DFT results

PBE0 gives ordered TlGaS0.75Se1.25 (space group P3m1) ((0001) in-plane biaxial strain of -1%) a computed direct gap Eg,dir of 1.485 eV.
PBEsol gives In3AlAs4 (space group Cm) (remark: doubtful: the gap is so narrow that the bands may be crossed or inverted) a computed direct gap Eg,dir of 0.128 eV.
revPBE gives ordered In0.5Ga0.5AlO3 (space group Cm) a computed direct gap Eg,dir of 3.140 eV.
HSE06 predicts that lanthanum lutetium oxide (space group P3m1) ((0001) in-plane biaxial strain of -0.8%) has a computed direct gap Eg,dir of 6.034 eV. In the lab, unstrained LaLuO3 (perovskite, Pnma) shows an optical gap of 5.6 eV.
HSE03 gives Ga5Al2PAs6 (space group R3m) a computed direct gap Eg,dir of 1.594 eV.
HSE06 gives rock-salt PbTe (space group Fm-3m) a computed direct gap Eg,dir of 1.196 eV. As measured, PbTe (Fm-3m) has a smallest direct gap of 0.32 eV (rocksalt, 300 K).
HSE06@PBE gives a sheet of In2SeS a computed direct gap Eg,dir of 2.283 eV.
PBEsol predicts that chalcopyrite copper aluminium diselenide has a computed direct gap Eg,dir of 0.950 eV. Experiment gives CuAlSe2 (I-42d) a band gap of 2.7 eV (chalcopyrite, direct).
PBEsol gives Ga2AlP3 (space group Imm2) (applied [001]–[100] shear of +6.75%) a computed direct gap Eg,dir of 1.517 eV.
GFN1-xTB (tight binding) gives 14H-silicon carbide (ε_[1-100] = +0.8%, uniaxial) a computed direct gap Eg,dir of 2.878 eV. When unstrained SiC (cubic, F-43m) is measured, the smallest direct gap is 6.0 eV (300 K).
HSE06@PBE predicts that ordered Ba0.5Sr0.5ZrO3 (space group Fm-3m) has a computed direct gap Eg,dir of 5.141 eV.
HSE06@PBE predicts that MgZn2O3 (space group P3m1) ((0001) in-plane biaxial strain of +1.5%, no out-of-plane cell relaxation) has a computed direct gap Eg,dir of 2.858 eV. In the lab, MgZn2O3 (alloy, P63mc) shows a band gap of 3.99 eV (film, optical transmission).
HSE06@PBE gives ordered Sn0.5Ge1.5SiN4 (space group Imm2) ((001) in-plane biaxial strain of +1%) a computed direct gap Eg,dir of 3.353 eV.
PBE0@PBE gives gallium tantalate (space group I4_1/amd) a computed direct gap Eg,dir of 6.474 eV.
HSE06@PBE predicts that Li2ZrN2 (space group P-3m1) has a computed direct gap Eg,dir of 3.707 eV.
PBEsol0 gives Hg2STe (space group P-4m2) (+1% uniaxial strain along [001]) a computed direct gap Eg,dir of 0.572 eV.